DFT results

compound, symmetry, system, method, result, lab value
rock-salt baria, "Fm-3m, No. 225", -, HSE06 hybrid DFT, calculated band gap 3.3 eV, band gap 3.95 eV
Na2ZrF6, P42/mnm, -, DFT (PBE), density 2.99 g/cm³; energy above competing phases -17 meV/atom; cohesive energy 5.08 eV/atom, -
strontium metaphosphate (SrP2O6), "C2, No. 5", compare: structure, RPBE against the same structure, energy in RPBE above the lower structure in its try's report 34 meV per atom, -
KGaTe2, I4/mcm, -, r2SCAN+rVV10, volume 31 Å³/atom, -
ULiSbO6, "R3, No. 146", -, r2SCAN meta-GGA, formation energy -2.4 eV/atom, -
NaZnP, Pnma, -, LAK, density 3.71 g/cm³; energy above competing phases 34 meV/atom, -
ThCr2Si2-type Co2TlS2, -, -, r2SCAN meta-GGA, net magnetic moment 0.0 μB/atom, net moment 0.328 μB/atom (from the saturation magnetisation)
KSbB2O6, Cc, -, HSE06 hybrid DFT, calculated least direct gap 5.29 eV; density 3.69 g/cm³; energy above competing phases -12 meV/atom, -